Calculated properties

ordered In0.5Ga0.5Sb0.5As1.5 (#156) (on the lattice of InGaAlAs3) was studied in hybrid DFT (HSE06), where its calculated E_gap equals 0.0 eV.
ordered In0.5Ga0.5AlSe3 (#146) (+2% uniaxial strain along [11-20], other dimensions held) was studied in GW (G0W0 from PBEsol) (remark: doubtful: the step to a band edge, which was taken from another method's bands, may not hold here), where its calculated E_gap equals 0.6 eV.
Within DFT (PBEsol), Mn6SnGeC2 (P4/mmm) (-4.5% biaxial strain in the (001) plane, other dimensions held) is found to have a calculated E_gap of 0.0 eV.
Within hybrid DFT (HSE06), ordered MnHf0.5Ti0.5O3 (#146) is found to have a calculated E_gap of 3.4 eV.
Within DFT (PBEsol), ordered Zr0.5Ti0.5Si (#59) (on the lattice of ZrTiGe2) is found to have a calculated E_gap of 0.0 eV.
ScIn2AlO6 (R3) was studied in B3LYP, where its calculated E_gap equals 4.9 eV.
Within DFT (LDA), ordered Mg0.5Zn0.5Se (#160) (-0.75% biaxial strain in the (0001) plane) is found to have a calculated E_gap of 1.6 eV.
Within PBEsol0, chalcopyrite CuAlS2 (#122) (on the lattice of CuGaS2) is found to have a calculated E_gap of 3.7 eV. In experiments on unstrained CuAlS2 (chalcopyrite, I-42d), the band gap is 3.5 eV (direct).
Bh CoPt (#187) was studied in vdW-DF-C09, where its calculated E_gap equals 0.0 eV. Measurements on CoPt (phase not stated) find a band gap of 0 eV (metallic, no gap).
Ba3HfTi2O9 (#123) (on the lattice of Ba3HfZr2O9) was studied in DFT (PBEsol), where its calculated E_gap equals 1.5 eV.
WS3 (#221) (+3% biaxial strain in the (001) plane) was studied in rSCAN, where its calculated E_gap equals 0.0 eV.
ordered CdSe0.5Te0.5 (#156) (at 8 GPa) was studied in HSE06@PBE, where its calculated E_gap equals 1.2 eV.
Within hybrid DFT (HSE06), rutile TiO2 (+0.5% biaxial strain in the (001) plane) is found to have a calculated E_gap of 3.3 eV. When unstrained TiO2 (rutile, P42/mnm) is measured, the band gap is 3.05 eV.
InAlN2 (R-3m) was studied in DFT (PBEsol), where its calculated E_gap equals 1.9 eV. Experiment gives Al0.5In0.5N (alloy, wurtzite, P63mc) an optical gap of 2.56 eV (film, sputtered on sapphire, degenerate n-type 10^20-10^21 cm-3, Burstein-Moss shifted).
An ultrathin sheet of Sb2STe2 (+2.25% biaxial strain in its plane) was studied in HSE06@PBE (remark: doubtful: the k-points may have missed a band edge, or a crossing of bands), where its calculated E_gap equals 1.2 eV.
Within HSEsol, an ultrathin sheet of SnS2 is found to have a calculated E_gap of 2.4 eV.